Calculated properties

Crystal  Space group  Method  Remark  Result  lab value
Co2MgSrSi2  No. 164  PET-OMat-S (machine-learned potential)  -  G_VRH 52.70 GPa; Young's modulus E in the Hill approximation 129.0 GPa; C11 178.3 GPa; C12 48.08 GPa; C13 32.81 GPa; C33 128.5 GPa  -
Ga4Al3P4As3  R3m  MACE-MPA-0 (machine-learned potential)  -  G_VRH 39.62 GPa; Young's modulus E in the Hill approximation 102.4 GPa; C11 142.3 GPa; C12 57.04 GPa; C13 47.26 GPa; C33 152.7 GPa  -
ordered Co2Hf0.5Zr0.5Si2  No. 65  MACE-MPA-0 (machine-learned potential)  -  G_VRH 101.0 GPa; Young's modulus E in the Hill approximation 257.1 GPa; VRH Poisson's ratio 0.273; polycrystalline longitudinal sound velocity 6.534 km/s; transverse elastic wave velocity in the polycrystal 3.649 km/s; Debye temperature from elastic constants 507.6 K  -
ZnHg2Be3Se6  No. 156  GGA-PBEsol  -  G_VRH 24.19 GPa; Young's modulus E in the Hill approximation 64.26 GPa; C11 88.91 GPa; C12 40.75 GPa; C13 41.64 GPa; C33 149.1 GPa  -
SrCaSn3O8  Cm  HSE  -  G_VRH 49.67 GPa; Young's modulus E in the Hill approximation 130.5 GPa; highest Γ-point phonon frequency of the simulation cell 634.5 cm^-1; energy relative to the composition-weighted average of Ca2Sn3O8 and Sr2Sn3O8 in their C2/m forms 5.362 meV atom⁻¹; VRH Poisson's ratio 0.314; polycrystalline longitudinal sound velocity 5.803 km/s  -
VWAl  Cmcm  PET-OMat-S (machine-learned potential)  -  G_VRH 60.20 GPa; Young's modulus E in the Hill approximation 162.8 GPa; VRH Poisson's ratio 0.352; polycrystalline longitudinal sound velocity 5.197 km/s; transverse elastic wave velocity in the polycrystal 2.480 km/s; Debye temperature from elastic constants 338.2 K  -
LiH  Fm-3m  PET-OMAD-S (machine-learned potential)  -  G_VRH 37.60 GPa; Young's modulus E in the Hill approximation 84.48 GPa; C11 87.06 GPa; C12 12.53 GPa; C44 37.84 GPa; VRH Poisson's ratio 0.123  shear modulus 36.5 GPa (polycrystal, 298 K, 7Li isotope, Voigt average of single-crystal constants, ultrasound), Young's modulus 79.3 GPa (polycrystal, 298 K, 7Li isotope, Voigt average of single-crystal constants, ultrasound), C11 67.2 GPa (298 K, adiabatic, 7Li isotope), C12 14.9 GPa (298 K, adiabatic, 7Li isotope), C44 42.4 GPa (single crystal, ultrasonic sound velocity), Poisson's ratio 0.086 (polycrystal, 298 K, 6Li isotope, ultrasound)
ordered Ba0.25Sr0.75GaSi  No. 187  PET-OMAD-S (machine-learned potential)  -  G_VRH 39.55 GPa; Young's modulus E in the Hill approximation 93.87 GPa; C11 120.0 GPa; C12 32.39 GPa; C13 21.51 GPa; C33 73.79 GPa  -
ordered K0.25Rb0.75AgSe  No. 107  PET-MAD-S 1.6 (machine-learned potential)  -  G_VRH 13.13 GPa; Young's modulus E in the Hill approximation 33.99 GPa; highest Γ-point phonon frequency of the simulation cell 138.9 cm^-1; energy relative to the composition-weighted average of KAgSe and RbAgSe in their P4/nmm forms 2.325 meV atom⁻¹; VRH Poisson's ratio 0.294; polycrystalline longitudinal sound velocity 2.947 km/s  -
IrYP2  No. 119  PET-OMat-S (machine-learned potential)  -  G_VRH 56.39 GPa; Young's modulus E in the Hill approximation 147.9 GPa; C11 177.7 GPa; C12 85.64 GPa; C13 110.0 GPa; C33 234.6 GPa  -
ordered Hg0.25Zn0.75Se0.75Te0.25  No. 156  Stillinger-Weber (force field)  -  G_VRH 24.64 GPa; Young's modulus E in the Hill approximation 65.82 GPa; C11 109.9 GPa; C12 54.29 GPa; C13 45.75 GPa; C33 92.80 GPa  -
ordered TiMnAl1.5Ga0.5  No. 107  MACE-MPA-0 (machine-learned potential)  -  G_VRH 69.15 GPa; Young's modulus E in the Hill approximation 175.4 GPa; highest Γ-point phonon frequency of the simulation cell 299.0 cm^-1; energy relative to the composition-weighted average of TiMnAl2 and TiMnGa2 in their P4/mmm forms -2.061 meV atom⁻¹; VRH Poisson's ratio 0.269; polycrystalline longitudinal sound velocity 6.620 km/s  -
PbGe4SSe4  No. 160  PET-OMat-S (machine-learned potential)  -  G_VRH 19.14 GPa; Young's modulus E in the Hill approximation 48.34 GPa; C11 77.73 GPa; C12 22.02 GPa; C13 24.48 GPa; C33 33.56 GPa  -
Ru3As2P10  No. 1  GGA-PBEsol  -  G_VRH 102.4 GPa; Young's modulus E in the Hill approximation 251.4 GPa; highest Γ-point phonon frequency of the simulation cell 506.1 cm^-1; energy relative to the composition-weighted average of RuP4 and RuAs4 in their P-1 forms 19.19 meV atom⁻¹; VRH Poisson's ratio 0.228; polycrystalline longitudinal sound velocity 7.389 km/s  -
Sn2CaTe3  No. 164  PET-OMat-S (machine-learned potential)  -  G_VRH 22.62 GPa; Young's modulus E in the Hill approximation 56.81 GPa; C11 66.06 GPa; C12 19.32 GPa; C13 29.83 GPa; C33 59.01 GPa  -
KN3  P4/mmm  SevenNet-l3i5+D3(BJ) (machine-learned potential)  -  G_VRH 6.78 GPa; Young's modulus E in the Hill approximation 18.78 GPa; C11 44.68 GPa; C12 13.68 GPa; C13 13.94 GPa; C33 79.56 GPa  -
CuCd2Pt3  No. 164  MACE-MPA-0 (machine-learned potential)  -  G_VRH 44.93 GPa; Young's modulus E in the Hill approximation 123.3 GPa; C11 224.0 GPa; C12 111.4 GPa; C13 132.3 GPa; C33 247.5 GPa  -
ordered GaGeTe0.75S0.25  No. 6  rVV10  -  G_VRH 18.81 GPa; Young's modulus E in the Hill approximation 47.19 GPa; highest Γ-point phonon frequency of the simulation cell 277.0 cm^-1; energy relative to the composition-weighted average of GaGeTe and GaGeS in their R-3m forms 7.891 meV atom⁻¹; VRH Poisson's ratio 0.254  -
Sc3LuN4  No. 123  PET-OMAD-S (machine-learned potential)  -  G_VRH 159.8 GPa; Young's modulus E in the Hill approximation 375.8 GPa; C11 417.9 GPa; C12 82.11 GPa; C13 83.49 GPa; C33 406.9 GPa  -
Si2GeGa  No. 8  PET-OMAD-S (machine-learned potential)  doubtful: it relaxed to a cell whose proportions differ from the given one's by over 8%  G_VRH 25.37 GPa; Young's modulus E in the Hill approximation 65.18 GPa; VRH Poisson's ratio 0.285; polycrystalline longitudinal sound velocity 4.304 km/s; transverse elastic wave velocity in the polycrystal 2.362 km/s; Debye temperature from elastic constants 298.4 K  -
Mg6InAl  Amm2  GGA-PBEsol  -  G_VRH 15.87 GPa; Young's modulus E in the Hill approximation 42.40 GPa; VRH Poisson's ratio 0.336; polycrystalline longitudinal sound velocity 4.811 km/s; transverse elastic wave velocity in the polycrystal 2.393 km/s; Debye temperature from elastic constants 287.3 K  -
Nb2MgO2F8  No. 12  rVV10  -  G_VRH 8.68 GPa; Young's modulus E in the Hill approximation 23.20 GPa; highest Γ-point phonon frequency of the simulation cell 990.3 cm^-1; VRH Poisson's ratio 0.337  -
Ca3MgSr2Ba6  No. 44  r²SCAN  -  G_VRH 6.34 GPa; Young's modulus E in the Hill approximation 15.86 GPa; highest Γ-point phonon frequency of the simulation cell 122.1 cm^-1; energy relative to the composition-weighted average of Ba2SrCa and Ba2MgCa in their F-43m forms 19.47 meV atom⁻¹; VRH Poisson's ratio 0.251; polycrystalline longitudinal sound velocity 2.510 km/s  -
Ca2SrNSb  No. 123  GGA-PBEsol  -  G_VRH 48.16 GPa; Young's modulus E in the Hill approximation 113.1 GPa; C11 124.2 GPa; C12 33.17 GPa; C13 19.82 GPa  -